Relaxed structures from a DFT study of interstitial Ti in Al2O3 (R-3c)

They can include metastable forms and reference structures, such as a clean host or a free molecule. Learned potentials proposed many of the starting structures, and made any amorphous part.

A periodic cell (Al32O48Ti, charge -4), relaxed in DD-RSH-CAM with forces of up to 0.13 eV/Å left:
81
Lattice="-4.7595 -8.2436 0 -9.5189 0 0 -4.7595 -2.7479 -8.6638" pbc="T T T"
Al -7.113 -4.122 -8.366
Al -9.494 -8.254 -8.348
Al -11.812 -3.855 -8.339
Al -14.399 -8.249 -8.205
O -16.322 -10.338 -8.088
O -11.04 -5.731 -7.795
O -13.504 -4.194 -7.599
O -13.353 -9.61 -7.506
O -11.19 -8.382 -7.513
O -13.565 -6.77 -7.536
O -8.821 -6.658 -7.539
O -6.201 -5.436 -7.472
O -8.699 -4.128 -7.542
O -6.399 -2.633 -7.538
O -15.955 -8.098 -7.43
O -8.861 -9.485 -7.302
O -10.9 -3.698 -6.787
Al -11.926 -6.913 -6.733
Al -4.758 -2.748 -6.676
Al -7.23 -6.756 -6.631
Al -9.766 -5.231 -6.62
Al -16.717 -9.496 -6.519
Al -9.368 -2.748 -6.469
Al -11.824 -9.616 -6.211
Al -14.323 -5.556 -6.231
O -15.089 -9.705 -5.539
O -12.699 -5.717 -5.51
O -12.706 -8.222 -5.387
O -7.891 -8.09 -5.357
O -5.415 -4.045 -5.378
O -12.813 -2.742 -5.437
O -7.862 -2.72 -5.395
O -10.249 -9.816 -5.295
O -10.562 -7.1 -5.274
O -15.195 -6.887 -5.33
Al -11.656 -4.184 -5.281
O -7.753 -5.591 -5.248
Al -14.372 -8.364 -4.573
Al -9.5 -8.358 -4.536
Al -7.024 -4.077 -4.515
Ti -9.705 -5.393 -4.3
Al -12.013 -7.081 -4.088
Al -7.07 -6.867 -4.034
Al -4.6 -2.819 -4.049
Al -9.626 -2.931 -3.849
O -13.671 -7.095 -3.274
O -8.834 -1.366 -3.302
O -10.946 -8.412 -3.201
O -6.258 -8.274 -3.197
O -8.752 -6.981 -3.216
O -6.286 -5.419 -3.18
O -3.803 -4.164 -3.168
O -8.305 -4.13 -3.166
O -6.257 -2.886 -3.177
O -4.002 -1.267 -3.191
O -11.15 -2.612 -3.032
Al -11.543 -4.306 -2.752
O -11.529 -6.105 -2.735
Al -7.177 -1.465 -2.408
Al -4.668 -5.518 -2.337
Al -2.426 -1.342 -2.241
Al -9.326 -5.372 -2.038
Al -14.354 -8.262 -1.939
Al -9.476 -8.253 -1.908
Al -6.996 -4.13 -1.885
O -12.677 -8.412 -1.309
O -7.847 -8.281 -1.057
O -5.429 -4.27 -1.067
O -7.858 -2.656 -1.139
Al -11.816 -6.833 -0.991
O -5.521 -6.814 -1.033
O -10.001 -6.729 -1.011
O -7.886 -5.452 -0.996
O -3.135 -2.47 -0.971
O -10.412 -1.336 -0.97
O -5.67 -1.329 -0.999
O -12.974 -5.562 -0.942
O -10.156 -4.234 -0.925
Al -4.727 -2.792 -0.353
Al -7.122 -6.864 -0.165
Al -9.446 -2.73 -0.208
